{"formula": "MgSnO2 (magnesium tin oxide)", "sg": "P4mm", "xc": "MACE-MPA-0+D3(BJ) (machine-learned potential)", "formation energy [eV/atom]": -1.9}
{"formula": "HgZn3Te4", "sg": "P3m1", "xc": "r²SCAN", "mean atomic volume [Å³/atom]": 30}
{"formula": "PbF2", "sg": "Fm-3m", "xc": "GGA-PBE", "lowest optical phonon frequency at Γ (imaginary shown as negative) [cm^-1]": 97.08}
{"formula": "NbZrTi2Si4 (niobium zirconium titanium silicide)", "sg": "Pm", "xc": "MACE-MPA-0 (machine-learned potential)", "mean atomic volume [Å³/atom]": 16}
{"formula": "WNb2SnS8", "sg": "C2/m", "case": "on the lattice of WTi2SnS8", "xc": "TPSS", "calculated E_gap [eV]": 0.0}
{"formula": "LiIn", "sg": "Pm-3m", "xc": "GGA-PBEsol", "density of electronic states g(E) within roughly 0.2 eV on either side of the Fermi level [states/eV per atom]": 0.296, "mean Fermi velocity ⟨vF⟩ [10⁵ m/s]": 12.43}
{"formula": "MgLa2TiO6 (magnesium lanthanum titanium oxide)", "sg": "P4/mmm", "xc": "TPSS", "remark": "doubtful", "me* [m0]": 0.63}
{"formula": "Hf3SnO8", "sg": "Pmm2", "xc": "PET-OMAD-S (machine-learned potential)", "mean atomic volume [Å³/atom]": 11}
{"formula": "W2MoReS8 (tungsten molybdenum rhenium sulfide)", "sg": "P3m1", "xc": "SevenNet-0 (machine-learned potential)", "remark": "doubtful: it includes the strain energy of another functional's geometry", "formation energy [eV/atom]": -0.7}
{"formula": "BaSrZr2O6 (barium strontium zirconium oxide)", "sg": "P4/mmm", "case": "+2.4% isotropic strain within the (001) plane", "xc": "rigid-ion Morse (force field)", "mean atomic volume [Å³/atom]": 15}
{"formula": "C40 CrSi2", "sg": "P6222", "case": "at 1.5 GPa", "xc": "optB88-vdW", "lowest optical phonon frequency at Γ (imaginary shown as negative) [cm^-1]": 209.5}
{"formula": "moly disilicide", "sg": "Fm-3m", "xc": "DFT-LDA", "mean atomic volume [Å³/atom]": 16, "observed": "MoSi2 (I4/mmm): volume = 13.42 Å³/atom (diffraction)"}
{"formula": "manganese germanium nitride", "sg": "P3m1", "case": "+2% isotropic strain within the (0001) plane", "xc": "DFT-LDA", "remark": "not the ground state", "density of electronic states g(E) within roughly 0.2 eV on either side of the Fermi level [states/eV per atom]": 0.573, "mean Fermi velocity ⟨vF⟩ [10⁵ m/s]": 2.301, "spin polarization near the Fermi level [%]": -35.13, "largest atomic spin magnetic moment [μ_B]": 2.204, "observed": "unstrained MnGeN2 (Pna21): ordered moment = 3.5 μB (for Mn, 298 K)"}
{"formula": "In3AlN4 (indium aluminum nitride)", "sg": "Pm", "xc": "PET-MAD-S 1.6 (machine-learned potential)", "mean atomic volume [Å³/atom]": 14}
{"formula": "InGaO3", "sg": "R-3", "case": "+2.4% biaxial strain in the (0001) plane, other dimensions held", "xc": "GGA-PBEsol", "mean nearest-neighbour (NN) spacing [Å]": 2.026, "shortest Ga nearest-neighbour distance [Å]": 1.996, "distance from Ga to its farthest first-shell neighbor [Å]": 2.106}
{"formula": "PdTiN2", "sg": "P63/mmc", "xc": "SevenNet-l3i5 (machine-learned potential)", "remark": "doubtful: it relaxed to a cell whose proportions differ from the given one's by over 8%; without LO-TO splitting", "highest phonon wavenumber at q = 0 (without LO–TO splitting) [cm^-1]": 788}
{"formula": "digallium pentatelluride", "sg": "I4/m", "xc": "DFT-LDA", "formation energy [eV/atom]": -0.2}
{"formula": "Ba2SnTiO6 (barium tin titanium oxide)", "sg": "P4/mmm", "case": "ε_biax = +1% in the (110) plane, all other strains zero", "xc": "GGA-PBE", "me* [m0]": 0.28}
{"formula": "AgO", "sg": "P42/mmc", "case": "+1.5% biaxial strain in the (001) plane", "xc": "GGA-PBEsol", "remark": "without LO-TO splitting", "highest phonon wavenumber at q = 0 (without LO–TO splitting) [cm^-1]": 469}
{"formula": "Sr2TiVO6 (strontium titanium vanadium oxide)", "sg": "P4/mmm", "case": "-0.8% isotropic strain within the (100) plane", "xc": "MACE-MPA-0 (machine-learned potential)", "mean atomic volume [Å³/atom]": 12}
{"formula": "BiSb5Te6", "sg": "P3m1", "case": "+1% uniaxial strain along [11-20]", "xc": "PBE+D3(BJ)", "mean atomic volume [Å³/atom]": 32}
{"formula": "Bi3Te2Se", "sg": "P3m1", "case": "-4.5% strain along [1-100], no Poisson relaxation", "xc": "GFN1-xTB (tight binding)", "E_strain [meV atom⁻¹]": 24.82, "uniaxial stress (+ tensile, − compressive) [GPa]": -6.411}
{"formula": "Cd7S6Se", "sg": "R3m", "case": "-1.5% isotropic strain within the (0001) plane", "xc": "PET-OMAD-S (machine-learned potential)", "mean atomic volume [Å³/atom]": 25}
{"formula": "CoAuGe2 (cobalt gold germanide)", "sg": "Pmn2_1", "case": "under uniaxial strain of -3% in the [100] direction", "xc": "GGA-PBE", "mean atomic volume [Å³/atom]": 16}